DFT results

At the r2SCAN meta-GGA level, Fe4Ni5 [#139] shows an electric field gradient Vzz at Fe of -0.56 ×10²¹ V/m² and an asymmetry parameter of the electric field gradient at Fe of 0.07.

At the r2SCAN meta-GGA level, CMo2Pt [#164] shows an electric field gradient Vzz at Mo of 3.05 ×10²¹ V/m², an asymmetry parameter of the electric field gradient at Mo of 0.00, a magnitude of e²qQ/h at the Mo site of 1.62 MHz, a Mo NQR frequency ν_NQR (highest line) of 0.487 MHz, an electric field gradient Vzz at C of 0.26 ×10²¹ V/m² and an asymmetry parameter of the electric field gradient at C of 0.00.

At the r2SCAN meta-GGA level, AgPd2Y3 [#123] shows a volume-normalised absorption cross-section of a small spherical particle in water over 400–700 nm of 34 μm²/μm³ and a volume-normalised absorption cross-section of a small spherical particle in water over 700–1350 nm of 7.8 μm²/μm³.

At the HSE06 hybrid DFT level, lithium tantalate [#62] shows a theoretical bandgap energy of 4.3 eV. When LiTaO3 (R3c) is measured, the band gap is 4.53 eV (powder, diffuse reflectance).

At the r2SCAN meta-GGA level, ordered SrIn3.5Ga0.5 [#115] shows a perceptual lightness L* of 81, a color coordinate a* of 2, a yellowness (b*) of -8 and a CIELAB chroma C* of 8.

According to r2SCAN+rVV10, Bi2In3Sr2 [#12] has a density of states at the Fermi level with spin-orbit coupling of 0.44 per eV per atom.

According to r2SCAN + SOC, K2O2SSi [#2] has a hole-band spin splitting of 0.00 meV, a valence-band spin-splitting coefficient α of 0.00 eV Å, a SOC-induced conduction-band spin splitting of 0.00 meV and a coefficient α of the linear-in-k spin splitting in the conduction band of 0.00 eV Å.

At the r2SCAN shifted to the HSE06 gap level, Hf7ZrO16 [P-1] shows a direct absorption onset at α = 1 μm⁻¹ of 5.67 eV, a theoretical onset–gap separation (E_onset − E_gap) of 0.09 eV, a direct absorption onset at α = 10 μm⁻¹ of 6.45 eV, a coefficient of direct absorption for 589 nm light of 0.00 per μm and a photovoltaic efficiency limit of a 0.5 μm film from direct optical transitions of 0.0 %.

According to r2SCAN meta-GGA, PrBO3 [Pnma] has a mean atomic volume of 12 Å3/atom.

At the r2SCAN meta-GGA level, HIrLaSi [#129] shows a partial DOS of La 5d states at EF per eV and La atom of 0.78, a partial DOS of La 4f states at EF per eV and La atom of 0.11, a partial DOS of Ir 5d states at EF per eV and Ir atom of 0.26, a partial DOS of Si 3p states at EF per eV and Si atom of 0.26 and a partial DOS of H 1s states at EF per eV and H atom of 0.024.

At the r2SCAN+U level, BaMoO8P2 [#147] shows a magnetization of 0.14 T.

According to r2SCAN meta-GGA, NbPd5Pt6 [#71] has a (ρλ)_max (worst transport axis) of 11.9 ×10⁻¹⁶ Ω m².

At the r2SCAN meta-GGA level, AcHfIrO6 [#149] shows a m*_DOS (electrons) of 14 m₀, a conduction-band effective DOS at 300 K of 1.4e+21 cm^-3, an energy offset of the next same-spin conduction band of 0.07 eV, a mh* of 12 m₀, a m*_DOS,h of 13 m₀ and a 300 K effective density of valence-band states NV of 1.1e+21 cm^-3.

According to r2SCAN meta-GGA, IrMgZn4 [#191] has a partial DOS of Ir 5d states at EF per eV and Ir atom of 0.38 and a partial DOS of Zn 3d states at EF per eV and Zn atom of 0.006.

According to r2SCAN shifted to the HSE06 gap, AgNa2PaS4 [#10] has a long-wavelength limit of the optical refractive index n∞ of 2.45, an optical dielectric constant of 6.01, a refractive index at 589 nm of 2.94, a long-wavelength Δn of 0.363, a birefringence (λ = 589 nm) of 0.870 and a direct absorption onset at α = 1 μm⁻¹ of 1.94 eV.

According to r2SCAN+U, Br8KPu2 [#2] has a magnetic moment of 0.8 μB per atom.